First-principles data

ilmenite NiTiO$_{3}$ (R$\bar{3}$, No. 148), pressure: 8 GPa by PBEsol+SOC → net magnetization 0.40 Bohr magnetons per atom; vs experiment: NiTiO3 (R-3) at ambient pressure: saturation moment per atom = 0.446 μB (in a saturating field, 1.5 K, pulsed-field magnetisation)
C$_{4}$H$_{12}$Br$_{4}$CuN$_{2}$ (C2/c, No. 15), pressure: 9 GPa by DFT (LDA) → highest spin moment of any atom 0.386 μ_B